{"compound": "β-MoGe₂", "space_group": "I4/mmm", "system": "+0.5% biaxial strain in the (001) plane", "method": "r2SCAN meta-GGA", "V/N [Å^3/atom]": 15.1, "observed": "unstrained MoGe2 (Pnma): volume = 15.65 Å³/atom (diffraction)"}